Computed values

r2SCAN+SOC gives the (110) surface of VRh4Pt4 in I4/mmm (17.3 Å film) (remark: doubtful: it includes the strain energy of another functional's geometry) an E$_{surf}$ of 2.1 J/m2. HSE06 predicts that tetragonal Hf$_2$Zr$_2$TiN$_5$ in I4mm (remark: doubtful: it includes the strain energy of another functional's geometry) has a formation energy from the elements of -1.8 eV per atom. r2SCAN+rVV10 predicts that a neutral O vacancy (site 2 of 5) in CrPO5 in Cc (28-atom cell) has a total spin magnetic moment of the cell of 6 μ_B and a maximum site-projected spin moment of 2.390 μ_B. LDA gives N-site Br in hexagonal tricobalt nitride in P6$_3$22 (1 in every 6 substituted) (remark: doubtful) a substitutional energy of 5.5 eV. HSE06 gives O-site N (next to 2 Nb and 1 V) in monoclinic VNbO$_4$ in P2/c (1 in every 16 substituted) an a of 4.637 Å, a length of lattice vector b of 5.581 Å, a lattice parameter c of 5.007 Å, a mean distance between the dopant and its 3 nearest neighbours of 2.001 Å and a relative variation of the volume per atom of -0.185 %. PBEsol+DMFT predicts that the (11$\bar{2}$0) surface of rhombohedral La$_2$CoRhO$_6$ in R$\bar{3}$ (film 11.2 angstroms in thickness) has a largest long-lived d-shell local moment in the paramagnetic state of 3.676 μ_B and a maximum instantaneous local moment of a d shell of 3.725 μ_B. r2SCAN predicts that Y-site Ta in hexagonal Mg$_7$Y$_3$Ru in P6$_3$/mmc (1 in every 12 substituted) has a substitutional energy of 2.0 eV. PBEsol predicts that a (001) film of Cu2Al (about 11 Å thick) has an a of 3.643 Å, a length of lattice vector b of 3.643 Å, an average nearest-neighbor distance of 2.544 Å and a thickness between the outermost atoms of 9.209 Å. HSE06 gives tetragonal Rb$_2$NaLiTe$_2$ in P$\bar{4}$m2 an a of 5.092 Å, a lattice parameter c of 8.168 Å, a density of 3.576 g/cc, an average nearest-neighbor distance of 3.273 Å and an average distance between Rb and its 9 nearest neighbours of 3.764 Å. LDA gives the (11-20) surface of MgCdSe2 in R-3m (3.9 Å film) (remark: doubtful: it includes the strain energy of another functional's geometry) an E$_{surf}$ of 0.5 J/m2. PBEsol predicts that triclinic Mg$_3$ZrTa$_2$Zn$_3$Sn$_3$ in P$\bar{1}$ has a longitudinal sound velocity v$_l$ (polycrystalline) of 4.506 km s⁻¹, a polycrystalline shear wave velocity of 2.525 km s⁻¹ and a θ$_D$ from the mean sound velocity of 317.8 K. PBEsol predicts that a neutral H vacancy in H2Ti6O13 in C2/m (42-atom cell) has a total spin magnetic moment of the cell of 1 μ_B and a maximum site-projected spin moment of 0.134 μ_B. r2SCAN predicts that a neutral Ca vacancy in cubic Ca$_6$Ag$_{16}$N in Im$\bar{3}$m (simulation box of 46 atoms) has a DOS within ~0.4 eV of E$_F$ of 0.340 states/eV per atom. HSE06 gives P substituting for Te in Sc6IrTe2 in P31m (1 in 12) a substitutional energy of -0.9 eV. r2SCAN predicts that Bi substituting for Sn (site 2 of 2) in SnGe5 in P1 (1 in 6) has a substitutional energy of 1.0 eV. HSE03 predicts that Ta-site Nb in beta-trilithium tantalate in C2/c (1 in every 4 substituted) has a calculated width of the largest electronic gap close to E$_F$ of 5.602 eV and a calculated energy separation between the highest filled and lowest empty states of 5.602 eV. Experimentally, undoped Li3TaO4 (C2/c) has a smallest direct gap of 4.85 eV (diffuse reflectance). r2SCAN predicts that a neutral Zr vacancy in tetragonal ZrNi$_2$Cu in I4/mmm (32-atom supercell, referenced to the pure elements) has a formation energy E$_f$ of 3.5 eV. GAM gives the (010) surface of monoclinic molybdenum diarsenide in C2/m (film 6.6 angstroms in thickness) a calculated VBM–CBM gap of 0.0 eV. Measurements on bulk MoAs2 (C2/m) find a band gap of 0 eV (a metal, no gap). r2SCAN predicts that Hf-site Ta (site 2 of 2) in trigonal ordered Hf$_{0.5}$Ti$_{0.5}$N in P$\bar{3}$m1 (x_Ta = 16.7%) has a DOS within ~0.4 eV of E$_F$ of 0.364 states/eV per atom. SOGGA predicts that a neutral Pt antisite on the Ni site (site 2 of 3) in trigonal Ru$_3$PtNi$_3$Ge$_4$ in P3m1 (simulation box of 33 atoms) has a DOS within ~0.4 eV of E$_F$ of 0.717 states/eV per atom. PBEsol gives the neutral Mn self-interstitial in orthorhombic MgMnSn$_4$ in Fmmm (simulation box of 24 atoms) a DOS within ~0.4 eV of E$_F$ of 0.531 states/eV per atom, a near-E$_F$ spin polarization of 2.07 %, a total spin magnetic moment of the cell of 2.171 μ_B and a maximum site-projected spin moment of 2.523 μ_B. r2SCAN+rVV10 gives the (010) surface of BaSrCrO4 in P21/m (14.4 Å film) a maximum site-projected spin moment of 1.560 μ_B. r2SCAN50 predicts that monoclinic SnPb$_5$SeS$_5$ in Pm has a calculated VBM–CBM gap of 2.4 eV. PBEsol gives Ge-site Ga in wurtz-stannite Li$_2$CdGeO$_4$ (1 in every 4 substituted) a total spin magnetic moment of the cell of 1 μ_B and a maximum site-projected spin moment of 0.172 μ_B. HSE06 predicts that In-site Zn in tetragonal LaScIn in P4/nmm (1 in every 8 substituted) has a substitutional energy of 0.7 eV. r2SCAN gives orthorhombic CsHg$_2$TlTe$_4$ in I222 a formation energy from the elements of -0.4 eV per atom. PBEsol predicts that the (110) surface of tetragonal Al$_2$SbBi in I$\bar{4}$2d (film 8.8 angstroms in thickness) has a calculated VBM–CBM gap of 0.5 eV. r2SCAN-L predicts that Ir-site Ni in tetragonal SrCaIr$_2$Si$_2$ in P4mm (1 in every 8 substituted) has a DOS within ~0.4 eV of E$_F$ of 0.488 states/eV per atom. PBEsol+DMFT gives tetragonal Tl$_2$CuNiF$_6$ in P4/mmm (remark: not the ground state) a largest long-lived d-shell local moment in the paramagnetic state of 1.932 μ_B and a maximum instantaneous local moment of a d shell of 1.950 μ_B. HSE06 gives hexagonal manganese monogermanide in P6/mmm (remark: doubtful: it includes the strain energy of another functional's geometry) a formation energy from the elements of 0.2 eV per atom. PBEsol gives Tc substituting for Mn in a sheet of Mn2CoO6 (1 in 8) a WF of 7.2 eV. HSE06 predicts that Mg-site Au in trigonal ordered Mg$_{0.5}$Zn$_{0.5}$S in P3m1 (1 in every 9 substituted) (remark: doubtful: the run may have ended in a false, metastable or unconverged electronic or spin state) has a calculated width of the largest electronic gap close to E$_F$ of 2.690 eV, a calculated energy separation between the highest filled and lowest empty states of 0.000 eV and a maximum site-projected spin moment of 0.261 μ_B.